Calculated properties

DFT-PBE gives Tm2Mn4NiB4 (#12) a lattice constant a of 10.01 Å, a b-axis lattice constant of 5.001 Å, a unit cell dimension c of 6.785 Å and a β (conventional cell) of 127.0 °.
DFT-r2SCAN predicts that MoSi2-type Hf2Cu (I4/mmm) (+0.8% biaxial strain in the (001) plane) has a lattice constant a of 3.185 Å, a unit cell dimension c of 11.04 Å, a density ρ of 12.47 g cm⁻³, a mean NN distance of 2.835 Å, a minimum first-shell coordination distance d_min of Cu of 2.835 Å and a longest Cu bond length in the first coordination shell of 3.185 Å. In experiments on unstrained Hf2Cu (I4/mmm), a = 3.17, c = 11.133 Å (X-ray powder diffraction).